DFT results

With r²SCAN, we obtain for monoclinic La-Cu-Ag compound LaCuAg2 in C2/c an absolute value of the nuclear quadrupole coupling constant of copper of 38.7 MHz, a highest nuclear quadrupole resonance frequency of copper of 19.4 MHz, a main component Vzz of the EFG tensor at Ag of -7.88 ×10²¹ V/m² and a (Vxx − Vyy)/Vzz at the Ag site of 0.36.
Calculations on monoclinic RaHf(PO4)2 in C2/m with HSE06 yield a calculated minimum direct energy gap of 6.80 eV, a calculated band gap in the presence of spin-orbit coupling of 6.73 eV and a calculated direct gap Eg,dir with spin-orbit coupling included of 6.78 eV.
Calculations on triclinic MgSc2MoO6 (magnesium scandium molybdenum oxide) in P1 with r²SCAN+U yield a bulk modulus B0 of 175 GPa.
Calculations on monoclinic In-Ga-Sn compound In2GaSn2 in C2/m with r²SCAN yield a ħω_p (intraband, unscreened) of 8.83 eV, a minimum unscreened plasma energy over polarizations of 7.97 eV, a lowest plasmon excitation energy of 12.31 eV, a plasmonic quality factor −ε1/ε2 at 633 nm of 2.1, an αs (opaque sample) of 11 % and a T_lum (film thickness 10 nm) of 11 %.
With r²SCAN+rVV10, we obtain for B1 lutetium monotelluride a calculated band-gap energy of 0.0 eV.
Calculations on alpha-potassium yttrium double tungstate with r²SCAN yield a bulk modulus B0 of 103 GPa.
With r²SCAN+U+rVV10, we obtain for Tl2MnSnI6 in R3 a calculated minimum direct energy gap of 2.24 eV and a calculated band gap in the presence of spin-orbit coupling of 2.06 eV.
Calculations on orthorhombic ScHfGaGe3 (scandium hafnium gallium germanide) in Amm2 with r²SCAN yield an enthalpy of formation of -0.5 eV per atom.
Calculations on NaLiReCl6 in P-31c with r²SCAN yield a mean net atomic charge of Na from Bader analysis of 0.90 e, a mean net atomic charge of Li from Bader analysis of 0.91 e, a mean net atomic charge of Re from Bader analysis of 1.85 e and a mean net atomic charge of Cl from Bader analysis of -0.61 e.
With r²SCAN+U+rVV10, we obtain for K4Mn3Cl10 in I4/mmm an enthalpy of formation of -1.9 eV per atom.
Calculations on hexagonal Rh-Pt-Zn-Sn compound RhPtZn3Sn2 in P63/mmc with r²SCAN yield an ε2^inter(0.5 eV) of 56, an ε2^inter(0.75 eV) of 44, an ε2^inter(1 eV) of 29, an ε2^inter(1.25 eV) of 17, an ε2^inter(1.5 eV) of 11 and an ε2^inter(2 eV) of 14.
Calculations on Na2TeO3 in P21/c with r²SCAN yield an atomic volume of 14 A^3/atom. Experimentally, it has a volume of 14.67 Å³/atom (diffraction).
Calculations on MgV2O2F6 in P1 with r²SCAN+U yield a me*[100] of 1.2 m0.
With r²SCAN, we obtain for tetragonal AuSn5As4 (gold tin arsenide) in I4/mmm a mean Au Bader volume of 26.3 Å^3, a mean Sn Bader volume of 21.6 Å^3 and a mean As Bader volume of 25.5 Å^3.
Calculations on Ba2NpTiO6 in Fm-3m with r²SCAN+U yield a Ti 3d orbital occupancy per atom of 1.9, a DOS-weighted average of E − E_VBM over occupied Ti 3d states of -4.19 eV, an O 2p orbital occupancy per atom of 4.9 and a DOS-weighted average of E − E_VBM over occupied O 2p states of -3.22 eV.
With r²SCAN, we obtain for monoclinic Na2HoSbS4 in P2/m (remark: 4f levels left out) a calculated minimum direct energy gap of 1.95 eV, a calculated band gap in the presence of spin-orbit coupling of 1.73 eV and a calculated direct gap Eg,dir with spin-orbit coupling included of 1.90 eV.
Calculations on Ti4MnRh3 in P4/mmm with r²SCAN yield an atomic volume of 14 A^3/atom.
With r²SCAN, we obtain for hexagonal Hf-Ta-Ir compound Hf2Ta3Ir in P63/mmc an ε2^inter(0.5 eV) of 48, an ε2^inter(0.75 eV) of 38, an ε2^inter(1 eV) of 43, an ε2^inter(1.25 eV) of 41, an ε2^inter(1.5 eV) of 33 and an ε2^inter(2 eV) of 31.
Calculations on TaNiRhIr in Pmmm with r²SCAN yield an average interband contribution to Im(ε) in the 800–2500 nm range of 28.
Calculations on rhombohedral KAcS2 (potassium actinium sulfide) in R-3m with r²SCAN+rVV10 yield an atomic volume of 31 A^3/atom.
With r²SCAN, we obtain for BaAu2Ga5 in C2/m a Fermi-level DOS projected onto Ba 5d orbitals (per eV per Ba atom) of 0.26, a Fermi-level DOS projected onto Au 5d orbitals (per eV per Au atom) of 0.091, a Fermi-level DOS projected onto Ga 4s orbitals (per eV per Ga atom) of 0.070 and a Fermi-level DOS projected onto Ga 4p orbitals (per eV per Ga atom) of 0.26.
Calculations on YScPt6 in P4/mmm with r²SCAN yield a reflectance at a wavelength of 450 nm of 64 %, a reflectance at a wavelength of 550 nm of 61 %, a reflectance at a wavelength of 633 nm of 53 % and a reflectance at a wavelength of 650 nm of 52 %.
With r²SCAN, we obtain for TaWIr6 in P4/mmm an ε2^inter(0.5 eV) of 9.5, an ε2^inter(0.75 eV) of 24, an ε2^inter(1 eV) of 30, an ε2^inter(1.25 eV) of 41, an ε2^inter(1.5 eV) of 37 and an ε2^inter(2 eV) of 39.
With r²SCAN+rVV10, we obtain for triclinic Po3Br in P-1 a DOS at EF with SOC of 0.11 per eV per atom.
With r²SCAN, we obtain for tetragonal V-W compound V5W11 in P4/mmm a ρλ along the worst axis of 9.41 ×10⁻¹⁶ Ω m².
Calculations on rhombohedral K2Nd2IrO7 (potassium neodymium iridium oxide) in R-3c with r²SCAN shifted to the HSE06 gap yield a n(0) of 2.25, an ε∞ of 5.06, a n at 589 nm of 2.76, an optical anisotropy Δn in the long-wavelength limit of 0.083, a Δn(589 nm) of 0.187 and an optical absorption edge at 1 μm⁻¹ (direct transitions only) of 2.13 eV.
Calculations on orthorhombic NpTeCl in Pmmn with r²SCAN+rVV10 yield a Np spin moment magnitude (with SOC) of 3.54 μB.
Calculations on monoclinic C10H14GeN6O4 in C2/c with r²SCAN+rVV10 yield an O 2p orbital occupancy per atom of 4.6, a DOS-weighted average of E − E_VBM over occupied O 2p states of -4.28 eV, a N 2p orbital occupancy per atom of 3.2, a DOS-weighted average of E − E_VBM over occupied N 2p states of -4.28 eV, a H 1s orbital occupancy per atom of 0.6 and a DOS-weighted average of E − E_VBM over occupied H 1s states of -4.72 eV.
With r²SCAN, we obtain for orthorhombic YMnS3 (yttrium manganese sulfide) in Pnma a plasma frequency of 0.52 eV, an rms electron group velocity at EF of 1.30 ×10⁵ m/s, an electrical resistivity times electron MFP of 269 ×10⁻¹⁶ Ω m², an ωp,min of 0.45 eV, a maximum plasma frequency of 0.63 eV and a ρ0λ along the best axis of 180 ×10⁻¹⁶ Ω m².
With r²SCAN, we obtain for SrAg5In2 in Immm a NN Ag–In separation of 2.76 angstrom and a NN Sr–Ag separation of 3.48 angstrom.
Calculations on cubic Fe-Ni-Rh-Zn compound FeNiRhZn in F-43m with r²SCAN yield a μ_0M_s of 1.07 T and a spin polarization of the density of states at the Fermi level of -55 %.
With r²SCAN, we obtain for Pu2C3-type gadolinium sesquicarbide a shear modulus of 71.1 GPa, an E of 177 GPa, a Poisson's ratio of 0.25, a D_calc of 8.02 g/cm^3, a bulk modulus (K) of 117 GPa and a universal elastic anisotropy index of 0.10. Experimentally, it has a density of 8.02 g/cm³.